CrAs (Pnma): calculated and measured properties

Volume. Calculations give 14.77 Å³/atom with vdW-DF-cx, 13.26 Å³/atom with LDA, 13.69 Å³/atom with AM05, 16.71 Å³/atom with r2SCAN, 14.51 Å³/atom with PBEsol, 16.42 Å³/atom with HSEsol, 16.98 Å³/atom with PBE0, 17.69 Å³/atom with B3LYP, 17 Å³/atom with HSE06, 15.98 Å³/atom with rVV10, 16.51 Å³/atom with r2SCAN+rVV10, 16.4 Å³/atom with RPBE, 15.88 Å³/atom with PBE and 14.36 Å³/atom with revPBE+D3. Experiment gives 15.57 Å³/atom (diffraction).

Band gap. Calculations give 0.00 eV with LDA, 0.00 eV with PBE, 0.00 eV with PBEsol, 0.00 eV with r2SCAN, 0.00 eV with SCAN and 0.00 eV with RPBE. Experiment gives 0 eV (a metal, no gap).

Density. Calculations give 6.619 g/cm³ with PBE and 7.027 g/cm³ with PBEsol. Experiment gives 6.81 g/cm³ (B31 (MnP type)).